{"formula": "L12 Pt3In", "case": "uniaxial strain ε = +2.25% along [111]", "xc": "hybrid DFT (HSE06)", "volume [Å³ per atom]": 16, "measured": "unstrained Pt3In (Pm-3m): volume 15.86 Å³/atom (diffraction)"}
{"formula": "Cu2In2S3Te", "sg": "C2", "case": "strained +2.4% in shear between [100] and [010]", "xc": "PET-MAD-S 1.6+D3(BJ) (machine-learned potential)", "energy relative to the unstrained cell [meV/atom]": 1.475, "shear stress [GPa]": 0.836}
{"formula": "VTa2Nb2", "sg": "C2/m", "xc": "DFT (LDA)", "energy of formation [eV per atom]": 0.0}
{"formula": "Sr2Rh3Zn intermetallic", "sg": "R-3m", "case": "keeping the La2Rh3Zn lattice", "xc": "HSEsol", "density of states within about 0.2 eV of the Fermi level [states/eV per atom]": 0.297}
{"formula": "Cs2K2Mg4SbAs3", "sg": "I4mm", "case": "under biaxial strain of -0.75% in the (001) plane", "xc": "hybrid DFT (HSE06)", "strain normal to the (001) plane [%]": 0.837}
{"formula": "KMg4Sb3", "sg": "R-3m", "xc": "hybrid DFT (HSE06)", "lowest optical phonon at the zone centre (negative if imaginary) [cm⁻¹]": 49.02}
{"formula": "NbZn2Ga intermetallic", "sg": "P4/mmm", "xc": "BEEF-vdW", "energy of formation [eV per atom]": -0.2}
{"formula": "calcium lead gallium oxide (Ca3PbGa4O10)", "sg": "P1", "xc": "WC", "hole mass (harmonic mean over directions) [m_e]": 1.436}
{"formula": "titanium tantalum vanadium nitride (TiTa2V3N6)", "sg": "P3m1", "xc": "DFT (r2SCAN)", "energy of formation [eV per atom]": -1.3}
{"formula": "AgCuIn2Se4", "sg": "I-4", "xc": "DFT (r2SCAN)", "remark": "without LO-TO splitting", "top optical phonon [cm⁻¹]": 211}
{"formula": "RhSn2", "sg": "Fm-3m", "case": "+2% biaxial strain in the (001) plane, other dimensions held", "xc": "hybrid DFT (HSE06)", "calculated band gap [eV]": 0.0, "measured": "unstrained RhSn2 (C16, I4/mcm): band gap 0 eV (a metal, no gap)"}
{"formula": "Nb3GaC2", "sg": "P63/mmc", "xc": "DFT-PBEsol", "volume [Å³ per atom]": 13}